DFT results

When cubic BaSnO3 [Pm-3m] is calculated with GW (G₀W₀@r2SCAN), the calculated band gap is 2.97 eV. As measured, it has a band gap of 3.15 eV (powder, diffuse reflectance).
We ran HSE06 hybrid DFT on Cr3Ti3Nb2O16 [P1] and found that its calculated band gap is 1.94 eV.
We ran r2SCAN meta-GGA on orthorhombic CaYCu2Si4 [Amm2] and found that its calculated band gap is 0.00 eV.
When rhombohedral BiCuP2Se6 [R-3] is calculated with HSE06 hybrid DFT, the calculated band gap is 1.94 eV. Measurements on BiCuP2Se6 (P-31c) find a band gap of 1.2 eV (powder, 295 K, diffuse reflectance).
When rhombohedral Rb4KTl3Br8 [R-3m] is calculated with HSE06 hybrid DFT, the calculated band gap is 4.37 eV.
We ran HSE06 hybrid DFT on orthorhombic Ce2PuN4 [Pbam] and found that its calculated band gap is 1.05 eV.
When monoclinic BaCuBr5 [C2/c] is calculated with r2SCAN+rVV10, the calculated band gap is 0.21 eV.
When monoclinic BiAlTe3 [P2_1/m] is calculated with HSE06 hybrid DFT, the calculated band gap is 0.63 eV.
We ran HSE06 hybrid DFT on orthorhombic CaGa2O4 [Pna2_1] and found that its calculated band gap is 4.87 eV.
When monoclinic WMoTe4 [Cm] is calculated with HSE06 hybrid DFT, the calculated band gap is 0.00 eV.
We ran HSE06 hybrid DFT on monoclinic Sr2ZnUO6 [P2_1/c] and found that its calculated band gap is 3.66 eV.
We ran HSE06 hybrid DFT on hexagonal W2MoTe4Se2 [P-6m2] and found that its calculated band gap is 0.46 eV.
When Pd8ZnSb2 [C2/m] is calculated with r2SCAN meta-GGA, the calculated band gap is 0.00 eV.
When rhombohedral Cs2Ni3InF12 [R-3m] is calculated with r2SCAN+U, the calculated band gap is 0.00 eV.
We ran HSE06 hybrid DFT on orthorhombic MgAu2(SO4)4 [Fdd2] and found that its calculated band gap is 3.59 eV.
When monoclinic Ba2SnAs2 [P2_1/c] is calculated with HSE06 hybrid DFT, the calculated band gap is 0.81 eV.